Calculated properties

With PBE+D3(BJ), we obtain for a Li<sub>Au</sub><sup>0</sup> center in lithium gold iodide LiAuI<sub>4</sub> (space group P2<sub>1</sub>/c, No. 14) (calculated in a cell of 24 atoms) an average outward relaxation of the first-neighbor shell around the defect of 0.009 Å and a largest displacement magnitude among host-lattice atoms of 1.028 Å.
With r²SCAN, we obtain for RuIrCo3 (space group I4mm) a magnetic moment of 1.20 μB per atom.
Calculations on a (001)-oriented film of magnesium oxide MgO (thickness ~8 Å, Te replacing the outermost O atoms) with LDA yield a ⟨d<sub>NN</sub>⟩ of 2.367 Å, a thickness t measured between outermost atomic centres of 12.58 Å and a nearest-neighbor distance between a substituted site and the rest of the film of 3.552 Å.
Calculations on Hf<sub>3</sub>ZrO<sub>4</sub>S<sub>2</sub>Te<sub>2</sub> (space group P1, No. 1) with LDA yield a ρ of 8.692 g/cc, a ⟨d<sub>NN</sub>⟩ of 2.264 Å, a lattice parameter along the a axis of 5.753 Å, a unit cell dimension b of 5.759 Å, a c-axis lattice parameter of 5.826 Å and an average nearest-neighbor distance around Zr (CN = 3) of 2.122 Å.
Calculations on the tantalum phosphide TaP (space group P-6m2, No. 187) with PET-OMat-S (machine-learned potential) yield a volume per atom of 15.9 Å^3/atom.
Calculations on the (001) surface of rutile HfO<sub>2</sub> (slab thickness = 6.4 Å) with GGA-PBE yield a calculated minimum direct energy gap of 4.282 eV. Experimentally, bulk HfO2 (phase not stated) has a smallest direct gap of 5.9 eV.
Calculations on a (110)-oriented film of intermetallic NbRh (thickness ~8 Å, Ir replacing the outermost Rh atoms) with rSCAN yield an average DOS within approximately ±0.2 eV of the Fermi level of 1.097 states/eV per atom.
With PET-OMat-S (machine-learned potential), we obtain for the hafnium titanium niobium nitride HfTiNbN<sub>3</sub> (space group Imm2, No. 44) a volume per atom of 10.9 Å^3/atom.
With r²SCAN, we obtain for a V<sub>Cu</sub><sup>0</sup> center (12-fold site) in cuprostibite (Cu<sub>2</sub>Sb) (Sb-rich limit, 24-atom supercell) a defect formation enthalpy ΔH<sub>f</sub> of 0.41 eV.
With PBE+D3(BJ), we obtain for the (11-20) surface of indium aluminum oxide InAlO<sub>3</sub> (space group R3c, No. 161) (slab thickness = 10.3 Å) an EA of 4.70 eV.
Calculations on HgAs<sub>2</sub>O<sub>6</sub> (space group P-31m, No. 162) with GGA-PBE yield a volume per atom of 12.1 Å^3/atom. In the lab, HgAs2O6 (P-31m) shows a volume of 11.28 Å³/atom (293 K, diffraction).
With SCAN, we obtain for Nb<sub>2</sub>Se<sub>3</sub>SBr<sub>4</sub> (space group Cm, No. 8) (remark: doubtful: it includes the strain energy of another functional's geometry) a ΔH<sub>f</sub> of -0.95 eV/atom.